According to r²SCAN, Ca3MgTe4 (Cmmm, #65) has a volume of 31.0 Å³/atom.
According to r²SCAN, wolframite-type MgMoO4 (P2/c, #13) has a volume of 10.8 Å³/atom. Experiment gives MgMoO4 (C2/m) a volume of 13.23 Å³/atom (293 K, diffraction).
According to r²SCAN, Cu2AlS3 (Cc, #9) has a volume of 18.1 Å³/atom.
According to r2SCAN+rVV10, CaGa2 (P6_3/mmc, #194) has a volume of 20.7 Å³/atom.